Computed values

We ran r²SCAN on Ti2NbAl5 [I4/mmm] (+4.5% shear strain between [100] and [001]) and found that its calculated energy band gap is 0.00 eV.
We ran SCAN on TaCoPtAl [F-43m] and found that its calculated energy band gap is 0.00 eV.
When Li14P2N6O3 [P-3, trigonal] is calculated with HSE06@PBE, the calculated energy band gap is 5.19 eV.
We ran HSEsol on Al3N2As [I-4m2, tetragonal] ((001) plane strained biaxially by -1.5%) and found that its calculated energy band gap is 0.00 eV.
We ran TASK on ZnSnCl6 [R-3, rhombohedral] ((0001) plane strained biaxially by +1.5%) and found that its calculated energy band gap is 3.01 eV.
When AuAgNi2In [R3m, rhombohedral] is calculated with r²SCAN, the calculated energy band gap is 0.00 eV.
We ran r2SCAN+rVV10 on Sc6TeSe4 [C2/m, monoclinic] (same cell size and shape as Sc6TeS4) and found that its calculated energy band gap is 0.00 eV.
We ran HISS on Mn3Pt2Fe3 [R-3m] (remark: not the ground state) and found that its calculated energy band gap is 0.00 eV.
We ran BLYP on La2CuIrAs2O2 [P-4m2, tetragonal] ((001) plane strained biaxially by -4.5%) and found that its calculated energy band gap is 0.00 eV.
We ran HSE on CuAuSn [I4/mmm, tetragonal] (+3.6% axial strain along [100] at fixed cross-section) and found that its calculated energy band gap is 0.00 eV.
We ran r2SCAN+SOC on paraelectric LiNbO3 and found that its calculated energy band gap is 2.97 eV. As measured, LiNbO3 (R3c) has a band gap of 4.0 eV (approximate).
When Hg3Zn2S2Te3 [Imm2, orthorhombic] is calculated with HSE, the calculated energy band gap is 0.54 eV.
We ran LDA (VWN) on GeSi5 [P-3m1, trigonal] and found that its calculated energy band gap is 0.27 eV.
We ran rSCAN on K3Na2Br5 [I4/mmm] and found that its calculated energy band gap is 4.73 eV.
We ran HSE on beta-MgMoO4 [C2/m] (-2.25% biaxial strain in the (001) plane) and found that its calculated energy band gap is 5.26 eV. In experiments on MgMoO4 (C2/m), the optical gap is 4.97 eV (the energy at which the edge's Urbach tails converge, from 100 to 500 K, by optical absorption, on a single crystal).
When Mg3Cd2HgTe6 [Cm, monoclinic] (+3% axial strain along [100] at fixed cross-section) is calculated with GGA-PBEsol, the calculated energy band gap is 0.84 eV.
We ran HLE16 on Li9NTe3 [Pm-3m, cubic] and found that its calculated energy band gap is 3.18 eV.
When La4PdCuZn2 [P-6m2, hexagonal] is calculated with HSE06+D3(BJ) (remark: doubtful: it relaxed to a cell whose proportions differ from the given one's by over 8%), the calculated energy band gap is 0.00 eV.
We ran HSE on K3Na2AuO2Te [P-4m2, tetragonal] ((001) plane strained biaxially by +2%) and found that its calculated energy band gap is 2.64 eV.
When D022 TaPd3 [I4/mmm, tetragonal] is calculated with MS-PBEl, the calculated energy band gap is 0.00 eV.
We ran MGGAC on GaAl2As3 [P3m1, trigonal] ((0001) plane strained biaxially by +1.2%) and found that its calculated energy band gap is 2.16 eV.
When Hf3Mo2C2N3 [R3m, rhombohedral] is calculated with HSE, the calculated energy band gap is 0.00 eV.
When SrCaNi4F12 [C2/m, monoclinic] ((001) plane strained biaxially by +1%) is calculated with HSE, the calculated energy band gap is 6.32 eV.
We ran GGA-PBEsol on Mg5Y [P6/mmm, hexagonal] and found that its calculated energy band gap is 0.00 eV.